crystal	symmetry	case	theory	remark	result	measured
tetragonal AgGaSnTe4	I-4	-	HSE06+SOC	-	σ/τ (undoped, 600 K) 0.00021 ×10¹⁸ per Ω m s; σ/τ (undoped, 900 K) 0.0095 ×10¹⁸ per Ω m s	-
ZnO	R3m	at 300 K	r2SCAN meta-GGA	-	50% thermal conductivity accumulation frequency 72 1/cm; 90% thermal conductivity accumulation frequency 161 1/cm	-
type-I clathrate silicon	Pm-3n	at 300 kelvin	r2SCAN meta-GGA	-	cubic anharmonic force as a percentage of the harmonic force at classical thermal displacements 15; percent 4-phonon contribution to τ⁻¹ of heat-carrying phonons 5; percent of lattice heat conduction due to interband phonon tunneling 1	-
chalcopyrite silver indium sulfide	I-42d	-	r2SCAN meta-GGA	-	maximum thickness-shear electromechanical coupling coefficient k² 6.5 %; highest e31,f under substrate clamping 0.40 C m⁻²; largest energy harvesting figure of merit e31,f²/ε 1.8 GPa	-
lacunar spinel GeV4S8	-	-	r2SCAN meta-GGA	without LO-TO splitting	maximum zone-center phonon frequency (no LO-TO splitting) 432 1/cm	highest zone-centre phonon = 455 cm⁻¹ (at 100 K, by infrared reflectivity, on a single crystal)
K2Pb2O3	I213	-	r2SCAN meta-GGA	-	computed smallest direct gap 2.09 eV; computed Eg (with SOC) 1.40 eV	-
rhombohedral TlTmTe2	R-3m	-	r2SCAN+rVV10	4f levels left out	computed smallest direct gap 1.73 eV; computed Eg (with SOC) 0.62 eV; computed min. direct gap (incl. SOC) 1.50 eV	-
pyrochlore lutetium pyrogermanate	Fd-3m	at 600 kelvin	r2SCAN meta-GGA	-	cubic anharmonic force as a percentage of the harmonic force at classical thermal displacements 17; percent 4-phonon contribution to τ⁻¹ of heat-carrying phonons 20; percent of lattice heat conduction due to interband phonon tunneling 33	-
monoclinic Li3NbO4 (lithium orthoniobate)	P2/c	at 300 kelvin	r2SCAN meta-GGA	-	lattice component of thermal conductivity (κl) 3.5 W/m-K; kL (no isotope scattering) 3.5 W/m-K; polycrystalline lattice thermal conductivity (100 nm grain size) 2.8 W/m-K; lattice thermal diffusivity (D_lat) 1.0 mm²/s; CV/V 3.37 MJ/(m³ K); heat-capacity-weighted anharmonic linewidth (% of frequency) 5.5	-
monoclinic Zn2GeF8	C2/m	-	r2SCAN meta-GGA	-	εs 9.4	-
Y2FeO5	Pnma	at 300 K	r2SCAN+U	-	median phonon group velocity (heat-carrying modes, minimum-κ direction) 3.2 km/s; median lifetime of phonons carrying heat along the worst-conducting direction 17 ps	-
rhombohedral MgB9N	R-3m	p-type transport	r2SCAN+SOC	-	maximum PF/τ at room temperature 16 ×10¹⁰ W/(m K² s); maximum PF/τ at 600 K 41 ×10¹⁰ W/(m K² s); maximum PF/τ at 900 K 59 ×10¹⁰ W/(m K² s)	-